Calculated properties

Formula & Symmetry & Case & Theory & Remark & Result & measured \\
\hline
C4H5ClN2O4 & P21/c & - & rVV10 & - & theoretical bandgap energy 2.92 eV & - \\
ScSF & #59 & - & HSE06+D3 & - & theoretical E$_g$^dir 3.402 eV & - \\
VP & #109 & - & optB86b-vdW & - & bulk modulus B 183 GPa & - \\
Nb$_{10}$Pb$_7$ & #162 & (0001) biaxial strain, ε = -1.6% & PET-MAD-S 1.6 (machine-learned potential) & - & E$_{strain}$ 7.168 meV atom⁻¹; avg. in-plane stress (+ = tension) -3.367 GPa & - \\
bcc Cr & - & (001) biaxial strain, ε = +1% & r²SCAN & - & atomic volume 11.4 A^3/atom & unstrained Cr (Im-3m): volume = 11.99 Å³/atom (diffraction) \\
ordered W$_{0.75}$Mo$_{0.25}$S$_2$ & #44 & (010) biaxial strain, ε = -3% & GFN1-xTB (tight binding) & doubtful: it relaxed to a cell whose proportions differ from the given one's by over 8% & conduction-band effective mass 0.90 mₑ & - \\
RuNiGe$_2$Si$_2$ & #166 & - & HSE & - & electronic DOS in a window of about ±0.2 eV centered on the Fermi energy 0.294 states/eV per atom & - \\
ordered Ta$_3$W$_{0.5}$Mo$_{0.5}$ & #65 & - & r²SCAN & - & atomic volume 17.5 A^3/atom & - \\
AgF$_2$ & #64 & - & r²SCAN & - & electronic DOS in a window of about ±0.2 eV centered on the Fermi energy 0.551 states/eV per atom & - \\
Ni$_2$AuIn & #123 & - & LAK & - & electronic DOS in a window of about ±0.2 eV centered on the Fermi energy 0.298 states/eV per atom; average Fermi velocity 4.130 10⁵ m/s & - \\
In$_3$GaO & #221 & - & r²SCAN & - & lowest zone-center optical phonon frequency (negative if imaginary) -130.3 cm⁻¹ & - \\
C16H15 & P-1 & at 1 GPa & SevenNet-l3i5+D3(BJ) (machine-learned potential) & - & lowest zone-center optical phonon frequency (negative if imaginary) 44.10 cm⁻¹ & - \\
Ag$_3$In$_4$ & #12 & - & TM & - & electronic DOS in a window of about ±0.2 eV centered on the Fermi energy 0.402 states/eV per atom & - \\
Ni$_8$As$_2$P & #12 & - & PBEsol+DMFT & - & maximum long-time d-shell magnetic moment in the paramagnetic phase 0.067 μB; max. instantaneous d moment 0.991 μB; effective mass enhancement 1.382 & - \\
CaZnSSe & R3m & - & GGA-PBEsol & - & ΔH$_f$ -1.21 eV per atom & - \\
Sr$_2$LuO$_3$F & #129 & - & DFT-LDA & doubtful: it includes the strain energy of another functional's geometry & ΔH$_f$ -3.53 eV per atom & - \\
MgAgAlSe$_3$ & #8 & uniaxial [010] strain of -2% & GGA-PBEsol & - & hole conductivity effective mass (directional harmonic mean) 0.830 mₑ; E$_{strain}$ 1.601 meV atom⁻¹; uniaxial stress (+ tensile, − compressive) -1.005 GPa & - \\
Pd$_5$Ge & #12 & - & GGA-PBEsol & - & theoretical bandgap energy 0.00 eV & - \\
orthorhombic Sn2VReS8 & Imm2 & - & TASK & - & electronic DOS in a window of about ±0.4 eV centered on the Fermi energy 0.133 states/eV per atom & - \\
Pb$_3$SeTe$_2$ & #139 & - & revTPSS & - & atomic volume 32.7 A^3/atom & - \\
Ga$_5$AlN$_6$ & #25 & - & PET-OMat-S (machine-learned potential) & - & bulk modulus B 170 GPa & - \\
La2Pd3CuSi4 & P-4m2 & - & PET-OMAD-S (machine-learned potential) & - & ΔH$_f$ -0.86 eV per atom & - \\
LuIrFeB2 & I-4m2 & - & GGA-PBEsol & - & atomic volume 11.9 A^3/atom & - \\
cubic BaTiO3 & Pm-3m & at 12 GPa & optB88-vdW & doubtful & hole conductivity effective mass (directional harmonic mean) 1.070 mₑ & - \\
UPt$_2$In & #139 & (001) biaxial strain, ε = +1% & PBEsol+SOC & - & theoretical bandgap energy 0.00 eV & - \\
LiZrIrSn & #216 & - & HSE & - & theoretical E$_g$^dir 2.671 eV; hole conductivity effective mass (directional harmonic mean) 0.595 mₑ; modulus of rigidity (Hill average) 85.92 GPa; VRH-averaged elastic modulus E 217.7 GPa; elastic tensor component C$_{11}$ 233.5 GPa; elastic tensor component C$_{12}$ 116.5 GPa & - \\
Mn$_2$Co$_4$AlGe & #123 & uniaxial [001] strain of +1.5% & GGA-PBEsol & - & atomic volume 11.3 A^3/atom & - \\
PbZnTe$_2$ & #160 & (0001) biaxial strain, ε = +1% & r2SCAN+D3(BJ) & - & atomic volume 34.9 A^3/atom & - \\
V2WNb2 & R-3m & - & MACE-MPA-0 (machine-learned potential) & - & lowest zone-center optical phonon frequency (negative if imaginary) 140.0 cm⁻¹ & - \\
BaZn$_2$Si & #160 & - & HSEsol & - & electronic DOS in a window of about ±0.2 eV centered on the Fermi energy 0.327 states/eV per atom; average Fermi velocity 4.431 10⁵ m/s & - \\
Zr$_6$AuSn & #200 & - & PET-OMAD-S (machine-learned potential) & without LO-TO splitting & top zone-centre optical mode 220 cm⁻¹ & - \\
Al2W2O7 & C2/m & at 10 GPa & LDA+SOC & - & theoretical bandgap energy 0.00 eV & - \\